Simulation summary

Crystal & Space group & System & observed & Method & Remark & Result \\
\hline
wurtzite AlAs & P63mc & +4.5% shear strain between [0001] and [11-20] & - & LDA & - & E_strain 4.520 meV atom⁻¹; shear stress τ 1.426 GPa \\
HgS (mercuric sulfide) & #63 & - & - & vdW-DF2 & - & density of states within about 0.2 eV of the Fermi energy 0.301 states/eV per atom; mean magnitude of the group velocity on the Fermi surface 3.539 10⁵ m/s \\
TaWS2Te2 & #8 & uniaxial strain ∥ [010]: +1% & - & r2SCAN+D3(BJ) & - & density of states within about 0.2 eV of the Fermi energy 0.549 states/eV per atom; E_strain 1.008 meV atom⁻¹; uniaxial normal stress (compression negative) 1.594 GPa \\
MoZr2TiSi8 & #38 & at the lattice parameters of HfZr2TiSi8 & - & WC & - & density of states within about 0.4 eV of the Fermi energy 0.477 states/eV per atom \\
VHfNbO6 & #8 & - & - & PBE & - & average nearest-neighbor distance at the 6-coordinate Hf site 2.091 Å \\
fluorite-type silicon dioxide & #225 & - & - & rSCAN & doubtful: it includes the strain energy of another functional's geometry & relative total energy (C2221 phase taken as zero) 1283 meV atom⁻¹ \\
tetragonal LaC2 & I4/mmm & +0.8% uniaxial strain along [001] & - & PBEsol & without LO-TO splitting & highest phonon wavenumber at q = 0 (without LO–TO splitting) 1647 1/cm \\
ZrO2 (zirconium oxide) & #137 & -2.4% biaxial strain parallel to (110) & unstrained ZrO2 (P42/nmc): a = 3.596, c = 5.177 Å (diffraction); unstrained ZrO2 (tetragonal, P42/nmc): density = 5.94 g/cm³ & PBE & - & cell length a 3.598 Å; c-axis lattice parameter 5.154 Å; mass per unit volume 6.139 g/cm³; avg. NN distance rNN 2.079 Å; min. O–1NN distance 2.079 Å; maximum distance from O to its first-shell neighbors 2.079 Å \\
TiNbGa2 & #47 & - & - & PBE & - & mean atomic volume 16.3 Å³ per atom \\
ScNaF4 & #166 & uniaxial strain ∥ [0001]: +2.4% & - & PBEsol & doubtful & harmonic average of the effective mass of holes over crystal directions 2.696 m₀ \\
InAl2As2Bi & #156 & - & - & PBEsol & - & bulk modulus B0 50 GPa \\
NbN (niobium mononitride) & #186 & - & NbN (Fm-3m): volume = 10.50 Å³/atom (diffraction) & PBEsol & - & mean atomic volume 12.9 Å³ per atom \\
MgZn3O4 & #156 & -1.5% biaxial strain parallel to (0001) & Mg0.25Zn0.75O (alloy, wurtzite, P63mc): band gap = 3.8 eV (film, 300 K, optical absorption) & PBE+D3(BJ) & - & calculated direct band gap 1.113 eV \\
BeMg3Hg3S7 & #160 & (0001) in-plane biaxial strain of +1.5%, no out-of-plane cell relaxation & - & LDA & - & harmonic average of the effective mass of holes over crystal directions 0.291 m₀; E_strain 3.958 meV atom⁻¹; average in-plane normal stress (+ tensile, − compressive) 1.956 GPa \\
Ba2HfZrO6 & #123 & - & - & PBEsol & - & bulk modulus B0 169 GPa \\
AgSn3 & #221 & applied [001]–[110] shear of +1.5% & - & PBEsol & - & calculated bandgap energy 0.00 eV \\
Mg3ZnO4 & #12 & -3.6% biaxial strain parallel to (001) & - & r2SCAN & - & calculated bandgap energy 4.35 eV \\
Nb2WMoS8 & #156 & +2% biaxial strain parallel to (0001) & - & LDA & doubtful & density of states within about 0.4 eV of the Fermi energy 0.363 states/eV per atom \\
MgHfO3 (magnesium hafnate) & #140 & - & - & SCAN & doubtful: it includes the strain energy of another functional's geometry & ΔHf -3.18 eV/atom \\
SnGeSb4Te8 & #12 & (100) in-plane biaxial strain of -2.4%, no out-of-plane cell relaxation & - & PBE & - & density of states within about 0.4 eV of the Fermi energy 0.432 states/eV per atom; average in-plane normal stress (+ tensile, − compressive) -2.545 GPa \\
W2Ti2Si3Ge & Pm & - & - & PBE & - & mean atomic volume 15.3 Å³ per atom \\
Si2N2O (disilicon dinitride oxide) & #36 & uniaxial strain ∥ [100]: -1% & - & PBE & - & harmonic average of the effective mass of holes over crystal directions 2.551 m₀; E_strain 1.112 meV atom⁻¹; uniaxial normal stress (compression negative) -2.739 GPa \\
Mn2ZrPbO6 & #146 & - & - & PBE & doubtful: it includes the strain energy of another functional's geometry & ΔHf -1.94 eV/atom \\
Al4P3As & Amm2 & - & - & r2SCAN & - & calculated bandgap energy 1.64 eV \\